Simulation summary

Cr3Na3NbS8 [R-3m, rhombohedral]
functional: DFT (r2SCAN)
V/N: 19.0 A^3/atom

Cr3RuIr4 [Pmma]
functional: DFT (r2SCAN)
V/N: 13.6 A^3/atom

CuMgMn3O8 [Cm, monoclinic]
functional: r²SCAN+U
V/N: 10.8 A^3/atom

K2AgCuCl5 [Cmc21]
functional: r²SCAN+U+rVV10
V/N: 24.5 A^3/atom

Mg4NbPt5 [P4/mmm, tetragonal]
functional: DFT (r2SCAN)
V/N: 15.6 A^3/atom

In2Pd3Zr [P4/mmm, tetragonal]
functional: DFT (r2SCAN)
V/N: 18.1 A^3/atom

GePdS2Te [C2/m, monoclinic]
functional: r²SCAN+rVV10
V/N: 24.2 A^3/atom

Ni3PdZn4 [R-3m, rhombohedral]
functional: DFT (r2SCAN)
V/N: 12.2 A^3/atom

MnAsO4 [Pnc2]
functional: r²SCAN+U
V/N: 9.6 A^3/atom
observed: MnAsO4 (P21/c): volume = 11.89 Å³/atom (293 K, diffraction)

Au6Mg5Ni [Immm, orthorhombic]
functional: DFT (r2SCAN)
V/N: 16.8 A^3/atom

OPdTi3 [Cmcm, orthorhombic]
functional: DFT (r2SCAN)
V/N: 13.6 A^3/atom

Rb [I4/mmm, tetragonal]
functional: DFT (r2SCAN)
V/N: 94.8 A^3/atom
observed: Rb (Im-3m): volume = 88.14 Å³/atom (77 K, diffraction)

AgAuGa2S4 [I-4, tetragonal]
functional: DFT (r2SCAN)
V/N: 21.3 A^3/atom

BaCuInS3 [Cmcm, orthorhombic]
functional: DFT (r2SCAN)
V/N: 22.2 A^3/atom

FePSe [Pmn21, orthorhombic]
functional: DFT (r2SCAN)
V/N: 14.9 A^3/atom

Co6NbSc5 [Immm, orthorhombic]
functional: DFT (r2SCAN)
V/N: 15.3 A^3/atom

Ca6InZn2 [Immm, orthorhombic]
functional: DFT (r2SCAN)
V/N: 31.4 A^3/atom

Ag2B2O6Zr [C2/m, monoclinic]
functional: DFT (r2SCAN)
V/N: 11.8 A^3/atom

BiSi2Zr5 [I4/mcm, tetragonal]
functional: DFT (r2SCAN)
V/N: 20.7 A^3/atom

CoPt3 [Pmm2, orthorhombic]
functional: DFT (r2SCAN)
V/N: 14.6 A^3/atom
observed: CoPt3 (Pm-3m): volume = 14.06 Å³/atom (diffraction)

Br4CsNbS [C2, monoclinic]
functional: r²SCAN+rVV10
V/N: 32.2 A^3/atom

BaCuSr [Pm, monoclinic]
functional: r²SCAN+rVV10
V/N: 43.0 A^3/atom

C8H8OS2 [P-1, triclinic]
functional: r²SCAN+rVV10
V/N: 10.1 A^3/atom
observed: volume = 10.56 Å³/atom (123 K, diffraction)

Ga8In3 [Immm, orthorhombic]
functional: DFT (r2SCAN)
V/N: 21.4 A^3/atom

ordered MoTe1.5Se0.5 [P-6m2, hexagonal]
functional: r²SCAN+rVV10
V/N: 24.3 A^3/atom

I6LiRbTi [P312, trigonal]
functional: r²SCAN+rVV10
V/N: 41.1 A^3/atom

Cu5Au6 [Immm]
functional: DFT (r2SCAN)
V/N: 15.3 A^3/atom

Sr4GeSb [C2/c]
functional: DFT (r2SCAN)
V/N: 38.2 A^3/atom

AlCa2Pt7Si3 [I-4m2, tetragonal]
functional: DFT (r2SCAN)
V/N: 17.1 A^3/atom

Ge2Rh3Sc [P63/mmc, hexagonal]
functional: DFT (r2SCAN)
V/N: 15.1 A^3/atom

Cl8Mn2SbTl [C2/m, monoclinic]
functional: r²SCAN+U+rVV10
V/N: 28.0 A^3/atom

ClCr2ISe2 [Pmm2, orthorhombic]
functional: r²SCAN+rVV10
V/N: 24.3 A^3/atom